Computed values

- RbNa₂InF₆ (R3): r²SCAN volume 16 Å³/atom
- InSn2Se4 (I-42d): r2SCAN+rVV10 volume 28 Å³/atom
- KRuTeO₆ (P312): r²SCAN volume 16 Å³/atom
- Rh₂NbGa (I4/mmm): r²SCAN volume 15 Å³/atom
- CdAl₂SiO₆ (C2/c): r²SCAN volume 12 Å³/atom
- YRhCu (P-6m2): r²SCAN volume 19 Å³/atom
- ZrV2Mn3 (P4/mmm): r²SCAN volume 15 Å³/atom
- Cs₃CeBi₂S₆ (C2/m): r2SCAN+rVV10 volume 31 Å³/atom
- HoIBr₂ (C2/m): r2SCAN+rVV10 volume 37 Å³/atom
- Cs₃PaCl₇ (Cm): r2SCAN+rVV10 volume 37 Å³/atom
- Nb₆NiCu (I4/mmm): r²SCAN volume 16 Å³/atom
- Sr₂Pt₂In (Immm): r²SCAN volume 25 Å³/atom [measured: Sr2Pt2In (C2/c): volume = 24.86 Å³/atom (diffraction)]
- Cs₄Ag₃SrF₁₂ (Im-3m): r²SCAN volume 18 Å³/atom
- Y₅CoRh₄ (P4/mmm): r²SCAN volume 20 Å³/atom
- CuMn2O6 (P-31m): r2SCAN+U volume 9 Å³/atom
- NaAuGeTe3 (P21/m): r2SCAN+rVV10 volume 29 Å³/atom